delta-niobium nitride | B3LYP | V/N 10.9 Å³ per atom [expt.: volume = 10.57 Å³/atom (diffraction)]
B2 MgY (Pm-3m) | SCAN | ΔE_f -0.11 eV/atom [expt.: formation enthalpy = -25.2 kJ/mol (powder)]